Within r²SCAN, L12 AlNi3 is found to have a maximum on-site magnetic moment of 0.36 μ_B, a μ_0M_s of 0.24 T, an absolute value of the spin polarization at EF of 60 % and an energy of the lowest non-ferromagnetic order relative to the ferromagnetic state of 27 meV per magnetic atom. As measured, it has an ordered moment of 0.075 μB (cubic Cu3Au type (L1_2), for Ni, magnetisation) and a net moment of 0.0563 μB/atom (at a low temperature).